Simulation summary

At the r2SCAN+rVV10 level, TlSe-type InGaTe2 (space group No. 140) (under an applied pressure of 2 GPa) shows a volume of 28 Å³ per atom. According to r2SCAN, Sr2AuCu (space group No. 38) has a volume of 29 Å³ per atom. At the HSE12 level, MgMnPt2 (space group No. 47) (under an applied pressure of 4.5 GPa) shows a volume of 15 Å³ per atom. According to r2SCAN+D3(BJ)+SOC, Zr3Ti3Ge2Si (space group No. 189) has a volume of 18 Å³ per atom. At the HSE06 level, InAl5As3Sb3 (space group No. 156) ((11-20) plane strained biaxially by -0.5%) shows a volume of 27 Å³ per atom. At the Stillinger-Weber (force field) level, CdZn4S4Te (space group No. 160) shows a volume of 23 Å³ per atom. According to SOGGA, L10 MnPd (space group P4/mmm) (+1% biaxial strain in the (001) plane) has a volume of 14 Å³ per atom. Experimentally, unstrained MnPd (P4/mmm) has a volume of 14.84 Å³/atom (diffraction). According to HSE06, Mg3Y6Cu2Ni (space group Cmmm) has a volume of 24 Å³ per atom. According to PET-OMat-S (machine-learned potential), SiGe (space group No. 53) has a volume of 22 Å³ per atom. At the MACE-MPA-0 (machine-learned potential) level, BaRh2GeAs (space group I4mm) shows a volume of 22 Å³ per atom. According to WC, GaPO2S2 (space group No. 1) has a volume of 18 Å³ per atom. According to vdW-DF3-opt1, InBiO4 (space group No. 65) has a volume of 14 Å³ per atom. According to PET-OMat-S+D3(BJ) (machine-learned potential), Al3PAs2 (space group No. 119) ((110) plane strained biaxially by -0.8%) has a volume of 22 Å³ per atom. According to HSE06, HfTiSi (space group No. 189) has a volume of 17 Å³ per atom. According to PBEsol, Nb2WMo4 (space group No. 160) has a volume of 16 Å³ per atom. According to sX-LDA, nitrogen dioxide (space group No. 2) has a volume of 11 Å³ per atom. In the lab, NO2 (P21/c) shows a volume of 13.54 Å³/atom (228 K, diffraction).